Computed values

Compound, Space group, Case, Theory, Remark, Result, lab value
gadolinium vanadate (GdVO₄), "I4₁/amd, tetragonal", biaxially strained by +2% in the (001) plane, GGA-PBE, -, theoretical band gap 2.89 eV, -
GaInAl₂O₆, "P-3m1, trigonal", lattice fixed to that of Sc₂InGaO₆, LDA, -, mean electron mass 0.22 m_e, -
CaCrCl5, C2/c, spins alternating (001) planes, RPBE+U, -, net moment 0.00 μB/atom, -
NbWS₄, "P-6m2, hexagonal", biaxially strained by +1% in the (0001) plane, GFN1-xTB (tight binding), -, volume 17.1 Å³/atom, -
Sr3PBi, Pm-3m, -, PBEsol+D3(BJ), -, longitudinal speed of sound in a polycrystal 3.849 km/s; transverse speed of sound in a polycrystal 2.318 km/s; elastic Debye temperature 232.3 K, -
ordered GaSb₀.₇₅P₀.₂₅, "P-43m, cubic", -, GGA-PBE, -, lattice constant a 6.037 Å; density 5.095 g/cm³; mean distance to the nearest neighbour 2.542 Å, -
ZrHfPb₂O₆, "P4/mmm, tetragonal", under 9 GPa pressure, GGA-PBEsol, -, volume 13.4 Å³/atom, -
CuLiCsF₄, "P4/mmm, tetragonal", -, r²SCAN, doubtful: it includes the strain energy of another functional's geometry, energy of formation -2.41 eV/atom, -
MoV3O8, C2/m, +0.75% biaxial strain in the (001) plane, r²SCAN, -, theoretical band gap 0.00 eV, -
Ba2MnVSb4, I-4m2, +1.5% biaxial strain in the (001) plane, GGA-PBEsol, not the ground state, net moment 0.59 μB/atom, -
K2SnBr6, P21/c, -, r2SCAN+rVV10, -, theoretical smallest direct gap 2.198 eV, -
CuScO2, P63/mmc, on the lattice of CuInO2, HSEsol, -, theoretical band gap 3.77 eV, unstrained CuScO2 (phase not stated): optical gap 3.3 eV
ordered MgS₀.₅Te₀.₅, "P6₃mc, hexagonal", -, GGA-PBEsol, -, volume 27.5 Å³/atom, -
Cu₂As₂S₃TeSe₂, "Cm, monoclinic", -, PET-OMAD-S (machine-learned potential), without LO-TO splitting, top optical phonon 350 cm-1, -
NbTaLi₂O₆, "C2/c, monoclinic", -, MACE-MPA-0 (machine-learned potential), -, volume 12.6 Å³/atom, -
ordered Ge₀.₃Si₀.₇, "R3m, rhombohedral", -, Tersoff (force field), -, shear modulus (Hill average) 53.84 GPa; Young's modulus (Hill average) 134.8 GPa; elastic constant C11 172.6 GPa; elastic constant C12 55.42 GPa; elastic constant C13 44.79 GPa; elastic constant C33 180.7 GPa, -
beta-tin Si, I41/amd, -, PBEsol+D3, -, theoretical band gap 0.00 eV, Si (phase not stated): band gap 1.12 eV (near room temperature)
VTa₃O₁₀, "Pm, monoclinic", uniaxial [100] strain of +1%, r²SCAN, -, volume 13.5 Å³/atom, -
B2 AgMg, "Pm-3m, cubic", biaxially strained by +1.5% in the (001) plane, TPSS, -, volume 18.3 Å³/atom, unstrained AgMg (Pm-3m): volume 18.16 Å³/atom (diffraction)
LiCH3O3, Pna21, -, MACE-MPA-0+D3(BJ) (machine-learned potential), -, volume 10.0 Å³/atom, -
AlV₆Sb, "Pm-3, cubic", biaxially strained by -3% in the (111) plane, GGA-PBE, -, theoretical band gap 0.00 eV, -
sulfur (S), "P3₁21, trigonal", -, PBE+D3(BJ), -, theoretical smallest direct gap 2.055 eV, -
Ti₂HfPb₃O₉, "Cmmm, orthorhombic", under 4 GPa pressure, r²SCAN, doubtful, hole mass (harmonic mean over directions) 0.475 m_e, -
hexagonal lanthanum oxysulfide, -, -, HSE06@PBE, -, theoretical band gap 4.46 eV, -
CuRb₄AsBr₃, "P-6m2, hexagonal", -, RPBE, without LO-TO splitting, top optical phonon 386 cm-1, -
cubic perovskite lithium barium fluoride, -, -, GW (G0W0@PBE), -, theoretical band gap 9.84 eV, band gap 9.8 eV
SnSi4C5, R3m, -, GGA-PBE, -, energy of formation 0.05 eV/atom, -
AgZr₃, "Pm-3m, cubic", -, GGA-PBEsol, without LO-TO splitting, top optical phonon 198 cm-1, -
ordered Sn₀.₅Ge₀.₅S, "Pmn2₁, orthorhombic", sheared by +4.5% between the [001] and [010] axes, HSE06@PBE, -, theoretical smallest direct gap 1.523 eV, -
AlScY₆N₈, "P2/m, monoclinic", +1.5% axial strain along [100] at fixed cross-section, GGA-PBEsol, doubtful: the gap is so narrow that the bands may be crossed or inverted, theoretical band gap 0.11 eV, -
zincblende Si₀.₅Ge₀.₅, -, -, GGA-PBE, -, transverse speed of sound in a polycrystal 3.855 km/s; elastic Debye temperature 451.2 K, -
GaCuSSe, "Cc, monoclinic", biaxially strained by -0.75% in the (001) plane, GGA-PBE, -, longest distance from S to its first shell of neighbours 2.344 Å; strain normal to the (001) plane 0.859 %, -